hybrid DFT (HSE06) gives S1 Te1 Zr2 (Pmc21) (remark: doubtful: the cell and its end members may not have kept one structure) a formation energy referenced to the Pnma phases of ZrTe and ZrS of 129.8 meV atom⁻¹.
GFN1-xTB (tight binding) gives B1 Ga3 P4 (Amm2) a softest optical mode frequency at q = 0 (negative if unstable) of 70.21 cm-1.
DFT (r2SCAN) gives Ge3 S3 Se1 Sn3 Te2 (Cm) a density of 5.272 g/cm3, an average distance from each atom to its closest neighbor of 2.650 Å, an a-axis length of 7.057 Å, a length of lattice vector b of 12.25 Å, a lattice parameter c of 7.693 Å and an angle β between the conventional lattice vectors a and c of 107.9 deg.
rVV10 gives ZrPb2S5Se (P3m1) a C44 of 3.56 GPa and a Poisson's ratio (Voigt–Reuss–Hill average) of 0.349.
r2SCANh predicts that Al1 As1 In1 P1 (Pmm2) (-3.6% equibiaxial strain in (010)) has a theoretical smallest valence-to-conduction band gap at the same k-point of 1.687 eV.
r2SCAN+rVV10 predicts that PtS6F2 (C2/m) has an average volume per atom of 19.7 Å3/atom.
PET-MAD-S 1.6 (machine-learned potential) gives zinc-blende cadmium sulphide (under +3% shear between [110] and [001]) a strain energy of 1.736 meV atom⁻¹ and a shear stress of 0.713 GPa.
DFT-PBEsol gives N2 Sc1 Zr2 (Immm) a softest optical mode frequency at q = 0 (negative if unstable) of 201.8 cm-1, an EPC constant λ of 0.510 and an electron mean free path at room temperature of 4.910 nm.
optB88-vdW gives AgAuN4Te2 (P-1) (+1.5% uniaxial strain along [010]) a uniaxial stress (tension positive) of 0.139 GPa.
DFT-PBEsol gives Ge1 Ir1 Li1 Zr1 (F-43m) a softest optical mode frequency at q = 0 (negative if unstable) of 161.5 cm-1, an ε_∞ (isotropic average) of 17.33, a directionally averaged long-wavelength refractive index of 4.162 and a birefringence (n_e − n_o) of 0.000.
DFT-PBEsol gives Ga5 In1 P1 Sb5 (Pmm2) a formation energy of -0.11 eV/atom.
DFT (r2SCAN) predicts that Al3 As4 Ga1 (P3m1) has a static dielectric constant ε_0 of 10.9.
As measured, unstrained InVO4 (Cmcm) has a volume of 13.53 Å³/atom (diffraction). r2SCAN+SOC predicts that wolframite-type indium vanadate (P2/c) (+1.5% equibiaxial strain in (100)) has an average volume per atom of 11.1 Å3/atom.
DFT (r2SCAN) predicts that Co2 Fe1 Ge4 Mn1 Sc2 (C222) (remark: not the ground state) has a DOS near E_F (about ±0.2 eV) of 0.446 states/eV per atom, a spin polarization near the Fermi level of -3.28 % and a largest atomic spin magnetic moment of 3.392 μ_B.
PET-OMAD-S (machine-learned potential) predicts that C2 Nb1 Ta1 (Pmmn) (remark: without LO-TO splitting) has an ω_max(Γ) of 646 cm-1.
WC gives Ag1 Au1 Ti1 (I4mm) a magnetization M of 0.13 μB per atom.
r2SCAN+SOC predicts that B1 Ga3 In2 N6 (Pmm2) has an average volume per atom of 11.6 Å3/atom.
vdW-DF predicts that Cu1 Pt1 (P4mm) has an average volume per atom of 14.6 Å3/atom.
DFT-PBEsol gives Cu4 La1 Pd1 (F-43m) a bulk modulus B of 124 GPa.
DFT (r2SCAN) predicts that Co1 Cr1 Nb1 (Imma) (P = 3 GPa) has a softest optical mode frequency at q = 0 (negative if unstable) of 118.8 cm-1.
r2SCAN+rVV10 predicts that F6 K2 Na1 Rh1 (Fm-3m) has a conduction-band effective mass of 2.00 m_e.
DFT-PBEsol predicts that C1 Hf4 N3 (Pmmm) has a θ_D from the mean sound velocity of 528.5 K.
DFT (r2SCAN) predicts that GaAlN2 (P4/mmm) (+1.5% uniaxial strain along [100]) has an average volume per atom of 8.9 Å3/atom.
DFT (r2SCAN) gives Co1 W3 (Pm-3n) an average volume per atom of 14.7 Å3/atom.